Simulation summary

Crystal; Symmetry; System; lab value; Functional; Remark; Result
BaCaPb; Pnma; at 4 GPa; -; PET-OMat-S (machine-learned potential); -; mean atomic volume 34.9 Å³ per atom
Ti₂WP₂; P4/mbm; -; -; r²SCAN; -; bulk modulus 188 GPa
Hf₂CS; P6₃/mmc; fixed Hf₂CSe cell; -; OFR2; -; theoretical band gap 0.00 eV
Ni₇GaAs₂; I4/mmm; -; -; MACE-MPA-0 (machine-learned potential); without LO-TO splitting; maximum zone-center phonon frequency (no LO-TO splitting) 271 cm^-1
ordered Mo₀.₂₅W₀.₇₅S₁.₇₅Te₀.₂₅; P3m1; -; -; SCAN+rVV10; -; hole effective mass (harmonic mean over directions) 1.440 mₑ
Co₂PdSiO₄; Fmm2; -; -; PBEsol; -; mean atomic volume 11.4 Å³ per atom
Ga7AlTeSe7; P3m1; at 4 GPa; -; HSE06+D3; -; theoretical minimum vertical band gap 1.688 eV
LuYTl₆; P4/mmm; -; -; r²SCAN; -; E_form -0.24 eV per atom
LaPtInO₆; P312; fixed LaPtAlO₆ cell; -; MS2; -; theoretical band gap 0.00 eV
cerium(III) oxide (Ce₂O₃); P3̄m1; -3% equibiaxial strain in (112̄0); -; r²SCAN; -; net spin moment 0.40 μB per atom
MnFeSi2; Fm-3m; -; -; RPA@PBEsol; doubtful: it includes the strain energy of another functional's geometry; E_form -0.25 eV per atom
silver tetrachloroaurate (AgAuCl₄); C2/m; uniaxial [001] strain of +1.5%; unstrained AgAuCl4 (C2/c): volume = 24.88 Å³/atom (diffraction); PET-OMAD-S+D3(BJ) (machine-learned potential); -; mean atomic volume 23.8 Å³ per atom
HfCoGe; Pnma; +2.4% equibiaxial strain in (001); -; r²SCAN; -; mean atomic volume 15.3 Å³ per atom
magnesium germanium phosphide (MgGeP₂); Fdd2; -; -; PBEsol; -; mean atomic volume 21.9 Å³ per atom
SrCu₂GeS₄; P3₂21; -; -; r²SCAN; -; theoretical minimum vertical band gap 1.564 eV
Al₄Ru₂CoCu; Amm2; -; -; PET-OMat-S (machine-learned potential); -; E_form -0.60 eV per atom
BaPbHfNbO₆; P4₂/mmc; -; -; r²SCAN; doubtful: the average over energy may be far from the value at the Fermi level itself, and can even change the other way; density of electronic states g(E) within roughly 0.4 eV on either side of the Fermi level 0.303 states/eV per atom
SrCaFePbO₆; F4̄3m; -; -; AM05; -; net spin moment 0.35 μB per atom
Pb₇SnS₈; Fm3̄m; -; -; HSE06; -; mean atomic volume 26.3 Å³ per atom
CrRh4; I4/m; -1% biaxial strain in the (001) plane; -; MACE-MPA-0 (machine-learned potential); -; "ΔE vs. the undeformed cell 3.549 meV/atom; mean in-plane stress (negative in compression) -4.189 GPa"
Hg3GeO4; P1; +1.5% biaxial strain in the (100) plane; -; r²SCAN+D3(BJ); -; effective mass of electrons 0.60 mₑ
TiFeO₃; R3̄c; -; TiFeO3 (R-3): ordered moment = 4 μB (for Fe, approximate, neutron diffraction); SOGGA; not the ground state; "density of electronic states g(E) within roughly 0.2 eV on either side of the Fermi level 0.503 states/eV per atom; degree of spin polarisation around EF -85.24 %; maximum local spin moment 3.535 μB"
LiMnN; Pmn2₁; fixed LiFeN cell; -; r²SCAN; -; net spin moment 0.36 μB per atom
GdPd₂Si₂; I4/mmm; uniaxially strained by -4.5% along [001], zero transverse strain; -; HSE06; -; net spin moment 1.41 μB per atom
Hf₃Pd₂Al₃; P6̄2m; -; -; HSE12s; -; theoretical band gap 0.00 eV
In₈Al; I4/mmm; -; -; LDA; -; theoretical band gap 0.00 eV
ordered SrCuSi₀.₅Ge₂.₅; Amm2; -; -; r²SCAN; -; density of electronic states g(E) within roughly 0.2 eV on either side of the Fermi level 0.194 states/eV per atom
SbTaO₄; Cmc2₁; -; -; r²SCAN; -; hole effective mass (harmonic mean over directions) 2.121 mₑ
C₅RuSe₅; C2/c; at 2 gigapascals; -; LDA; -; hole effective mass (harmonic mean over directions) 0.962 mₑ
MnSbS₂Br; C2/m; -2% equibiaxial strain in (001); unstrained MnSbS2Br (C2/m): volume = 23.38 Å³/atom (diffraction); MACE-MPA-0 (machine-learned potential); -; mean atomic volume 23.7 Å³ per atom
monoclinic aluminum niobate; C2/m; uniaxial [010] strain of -0.8%; -; r²SCAN+rVV10; doubtful; effective mass of electrons 1.36 mₑ
Heusler MnCo₂Ge; -; +0.8% equibiaxial strain in (001); -; r²SCAN; -; "R at 589 nm 41.88 %; index of refraction n for 589 nm light 4.161; Im(ñ) at 589 nm 1.415; index of refraction n for 193 nm light 1.875; Im(ñ) at 193 nm 1.741"